Calculated properties

Al₂Ga₂P₂AsSb (space group Cm, monoclinic), 2 + 2 superlattice by GFN1-xTB (tight binding) => mean atomic volume 23.1 Å^3/atom
Nb₆GaSb (space group P-4m2, tetragonal), 2 + 2 superlattice by GGA-PBE => mean atomic volume 18.0 Å^3/atom
diamond cubic Si (space group Fd-3m) by GGA-PBEsol => mean atomic volume 20.1 Å^3/atom; vs lab value: volume = 20.02 Å³/atom (300 K, diffraction)
Cs₂Cd₂Br₃Cl₃ (space group R-3m, rhombohedral), 1 + 1 superlattice by r²SCAN => mean atomic volume 31.6 Å^3/atom
Be2YNbSiGe (space group P3m1), 1 + 1 superlattice by GGA-PBE => mean atomic volume 15.3 Å^3/atom
CdZnO₂ (space group P-4m2, tetragonal) by MACE-MPA-0 (machine-learned potential) => mean atomic volume 14.5 Å^3/atom
Li2CuAgF4 (space group P-6m2), 1 + 1 superlattice by GGA-PBE => mean atomic volume 10.9 Å^3/atom
CdMg₃Se₂S₂ (space group Cm, monoclinic), 1 + 1 superlattice by r²SCAN => mean atomic volume 25.0 Å^3/atom
VGeSi (space group F222, orthorhombic) by GGA-PBE => mean atomic volume 13.8 Å^3/atom
Li₂Ag₄SnGe (space group P4/nmm, tetragonal), 2 + 2 superlattice by GGA-PBEsol => mean atomic volume 16.6 Å^3/atom
CuAuAgIn (space group P4/mmm, tetragonal), 1 + 1 superlattice by GGA-PBEsol => mean atomic volume 16.5 Å^3/atom
WSeS (space group R3m, rhombohedral), 4 + 4 superlattice by PBE+D3(BJ) => mean atomic volume 18.6 Å^3/atom
PdAuCu₂Sn₄ (space group P2/m, monoclinic), 1 + 1 superlattice by GGA-PBEsol => mean atomic volume 19.7 Å^3/atom
NbWS₂Te₂ (space group P3m1, trigonal) by LDA => mean atomic volume 21.0 Å^3/atom
MgZnSi₂S₆ (space group P1, triclinic), 2 + 2 superlattice by GGA-PBEsol => mean atomic volume 21.3 Å^3/atom
Mg3Zn3SSe5 (space group Cm), 2 + 2 superlattice by PET-MAD-S 1.6 (machine-learned potential) => mean atomic volume 23.9 Å^3/atom
Zr2Ti2NbWN6 (space group P3m1), 1 + 1 superlattice by r²SCAN => mean atomic volume 10.6 Å^3/atom
MgZnCd₂O₄ (space group P-4m2, tetragonal), 1 + 1 superlattice by WC => mean atomic volume 14.0 Å^3/atom
SnPbZrRuO6 (space group R3m), 2 + 2 superlattice by GGA-PBE => mean atomic volume 13.8 Å^3/atom
In₄AsPSb₂ (space group Pm, monoclinic), 1 + 1 superlattice by r²SCAN => mean atomic volume 31.1 Å^3/atom
HfCl₄ (space group P2/c, monoclinic) by PBE+D3(BJ) => mean atomic volume 27.3 Å^3/atom; vs lab value: volume = 27.35 Å³/atom (diffraction)
Mg₂Zn₂SSeTe₂ (space group P4mm, tetragonal), 1 + 1 superlattice by MACE-MPA-0 (machine-learned potential) => mean atomic volume 22.8 Å^3/atom
EuIn₂SiGe (space group P4mm, tetragonal), 1 + 1 superlattice by PET-OMat-S (machine-learned potential) => mean atomic volume 29.8 Å^3/atom
HfSi₂C₃ (space group P6₃mc, hexagonal) by GGA-PBEsol => mean atomic volume 12.0 Å^3/atom